At the DFT (r2SCAN) level, Cu7Si (Fm-3m) (+1% uniaxial strain along [110]) (remark: without LO-TO splitting) shows an ω_max(Γ) of 287 cm⁻¹.
According to MACE-MPA-0 (machine-learned potential), LiHfPtTl (#216) (remark: without LO-TO splitting) has an ω_max(Γ) of 386 cm⁻¹.
At the hybrid DFT (HSE06) level, AlB₂P₃ (#156) (same cell size and shape as AlB₂As₃) (remark: without LO-TO splitting) shows an ω_max(Γ) of 695 cm⁻¹.
According to PET-MAD-S 1.6 (machine-learned potential), ScVN2 (R-3m) (on the lattice of ScTiN2) (remark: without LO-TO splitting) has an ω_max(Γ) of 613 cm⁻¹.
At the MACE-MPA-0 (machine-learned potential) level, Mn₇S₃Te₄ (#44) (remark: not the ground state; without LO-TO splitting) shows an ω_max(Γ) of 278 cm⁻¹.
According to vdW-DF2, hcp Fe (P63/mmc) (remark: without LO-TO splitting) has an ω_max(Γ) of 298 cm⁻¹.
According to PET-MAD-S 1.6 (machine-learned potential), CdHg2Zn2Te5 (R3m) (remark: without LO-TO splitting) has an ω_max(Γ) of 188 cm⁻¹.
According to PET-OMAD-S (machine-learned potential), Y₂ZrN₃ (#164) (under 4 GPa) (remark: without LO-TO splitting) has an ω_max(Γ) of 523 cm⁻¹.
According to HISS, Ca₂NiPt₃ (#166) (remark: without LO-TO splitting) has an ω_max(Γ) of 248 cm⁻¹.
According to rVV10, GeAs₄STe₆ (#164) (remark: without LO-TO splitting) has an ω_max(Γ) of 211 cm⁻¹.
At the PET-OMAD-S (machine-learned potential) level, Sc2InAlN4 (Pm) (remark: without LO-TO splitting) shows an ω_max(Γ) of 661 cm⁻¹.
According to DFT (r2SCAN), V2Ni2PtPd (Pmm2) (-1.5% biaxial strain in the (100) plane, other dimensions held) (remark: without LO-TO splitting) has an ω_max(Γ) of 291 cm⁻¹.
According to PET-OMat-S (machine-learned potential), VNb₅N₃ (#8) (remark: without LO-TO splitting) has an ω_max(Γ) of 589 cm⁻¹.
At the rVV10 level, ScInS₃ (#36) (remark: without LO-TO splitting) shows an ω_max(Γ) of 348 cm⁻¹.
According to r²SCAN+D3(BJ), YMnSi (#129) (same cell size and shape as LaMnSi) (remark: without LO-TO splitting) has an ω_max(Γ) of 328 cm⁻¹.
According to PET-OMat-S (machine-learned potential), TaHfMoRh (P4mm) (remark: without LO-TO splitting) has an ω_max(Γ) of 230 cm⁻¹.
According to SevenNet-l3i5 (machine-learned potential), Zr₂CO (#99) (remark: without LO-TO splitting) has an ω_max(Γ) of 640 cm⁻¹.
According to DFT (r2SCAN), Zr₂P₂O (#12) (-1% (100) biaxial strain) (remark: without LO-TO splitting) has an ω_max(Γ) of 599 cm⁻¹.
At the r²SCAN+D4 level, Rb₂CdF₂Cl₂ (#139) (under 6 GPa) (remark: without LO-TO splitting) shows an ω_max(Γ) of 433 cm⁻¹.
According to DFT-LDA, zinc-blende GaAs (F-43m) (+2.4% uniaxial strain along [111]) (remark: without LO-TO splitting) has an ω_max(Γ) of 271 cm⁻¹. Experiment gives unstrained GaAs (F-43m) a highest zone-centre phonon of 267.5 cm⁻¹ (zone-centre TO phonon).
At the DFT (r2SCAN) level, La₂Pt₂Al (#71) (same cell size and shape as La₂Ni₂Al) (remark: without LO-TO splitting) shows an ω_max(Γ) of 332 cm⁻¹.
According to DFT (r2SCAN), GeSiO₄ (#65) (-2% (001) biaxial strain) (remark: without LO-TO splitting) has an ω_max(Γ) of 949 cm⁻¹.
According to DFT (PBEsol), CaMgRh₂N₂ (#69) (remark: without LO-TO splitting) has an ω_max(Γ) of 897 cm⁻¹.
According to DFT (PBEsol), scandium aluminate (ScAlO₃) (#11) (+1.5% (100) biaxial strain) (remark: without LO-TO splitting) has an ω_max(Γ) of 782 cm⁻¹.